DFT results

At the DFT (r2SCAN) level, the Cd_Au defect in AuCuF6 in R-3, #148 (1/4 substitution) (remark: doubtful: two programs disagree under PBEsol) shows a cell length c of 13.95 Å, an average nearest-neighbor distance at the 6-coordinate dopant site of 2.199 Å and an atomic volume change ΔΩ/Ω_0 of -2.041 %.

According to DFT (r2SCAN), BaPt in P63/mmc has a cell length c of 5.462 Å. As measured, BaPt (P63/mmc) has a = 5.057, c = 5.42 Å (293 K, diffraction).

At the DFT (r2SCAN) level, the Br_Te defect in Cs2NaLiTe2 in P-4m2, #115 (1/8 substitution) shows a cell length c of 8.547 Å, an average nearest-neighbor distance at the 4-coordinate dopant site of 3.373 Å and an atomic volume change ΔΩ/Ω_0 of 1.348 %.

According to r2SCAN+D3(BJ), the Te_Ni defect in CdI2-type nickel dioxide (1/9 substitution) (remark: doubtful) has a cell length c of 4.397 Å and an atomic volume change ΔΩ/Ω_0 of 4.083 %.